Calculated properties

Within r²SCAN, monoclinic Hf5N5Ti [C2/m] is found to have a V/N of 12 Å³ per atom. Within r²SCAN, monoclinic Al3LuO6 [P2_1/c] is found to have a V/N of 9 Å³ per atom. SrMnO2(SO4) [P21/m] was studied in r2SCAN+U, where its V/N equals 13 Å³ per atom. Within PBE0, keatite (silicon(IV) oxide) is found to have a V/N of 14 Å³ per atom. Experimentally, SiO2 (P43212) has a volume of 13.22 Å³/atom (293 K, diffraction). trigonal magnesium difluoride [P-31m] (spin polarisation off) was studied in r2SCAN+rVV10, where its V/N equals 11 Å³ per atom. Measurements on MgF2 (P42/mnm) find a volume of 10.88 Å³/atom (diffraction). Within r²SCAN, orthorhombic BCo2Ga [Cmcm] is found to have a V/N of 10 Å³ per atom. Within r²SCAN, orthorhombic IrO5Sr3 [Pcca] is found to have a V/N of 15 Å³ per atom. Within r2SCAN+rVV10, tetragonal AgAlAu6Zn2 [P4mm] is found to have a V/N of 16 Å³ per atom. rhombohedral GeV8W [R-3m] was studied in r²SCAN, where its V/N equals 14 Å³ per atom. trigonal N4OP2Si [P-3] (spin polarisation off) was studied in r2SCAN+rVV10, where its V/N equals 11 Å³ per atom. Within r2SCAN+rVV10, CuAl2Sn2P5 [P21212] is found to have a V/N of 22 Å³ per atom. NiZnAsBr [Pm] was studied in r2SCAN+rVV10, where its V/N equals 20 Å³ per atom. Within r²SCAN, monoclinic Cu3NbO4 [P2/c] is found to have a V/N of 13 Å³ per atom. Within r²SCAN, triclinic Fe13Si2 [P-1] is found to have a V/N of 12 Å³ per atom. monoclinic CuRu [C2/m] was studied in r²SCAN, where its V/N equals 13 Å³ per atom. Within r2SCAN+U, Co2MnSiO6 [Pna21] is found to have a V/N of 10 Å³ per atom. Within r2SCAN+rVV10, rhombohedral Na2S4Sn3 [R-3m] is found to have a V/N of 24 Å³ per atom. tetragonal SiTi3 [P4_2/n] was studied in r²SCAN, where its V/N equals 16 Å³ per atom. Within r²SCAN, trigonal AlCaGe3 [P-3m1] is found to have a V/N of 22 Å³ per atom. Within r²SCAN, monoclinic F8Mg3Na2 [C2/m] is found to have a V/N of 12 Å³ per atom. monoclinic La2O5Pt [C2/m] was studied in r²SCAN, where its V/N equals 14 Å³ per atom. Within r²SCAN, orthorhombic GaHf3In2 [Pbcm] is found to have a V/N of 21 Å³ per atom. Within r²SCAN, cubic O7Sb2Zn2 [Fd-3m] (spin polarisation off) is found to have a V/N of 12 Å³ per atom. wurtzite boron monophosphide was studied in r²SCAN, where its V/N equals 12 Å³ per atom. In experiments on BP (F-43m), the volume is 11.68 Å³/atom (diffraction).